Calculations on Bi16FeGe16Te47 (space group P1) with r2SCAN+rVV10 yield an atomic volume of 34 Å^3/atom. Calculations on scandium monofluoride (ScF) (space group R-3m) with r2SCAN yield an atomic volume of 14 Å^3/atom. Calculations on ScHO (space group R-3m) with vdW-DF3-opt2 yield an atomic volume of 10 Å^3/atom. In experiments on BeAl2O4 (Pnma), the volume is 8.12 Å³/atom (298 K, diffraction). Calculations on BeAl2O4 (space group Pnma) with r2SCAN yield an atomic volume of 8 Å^3/atom.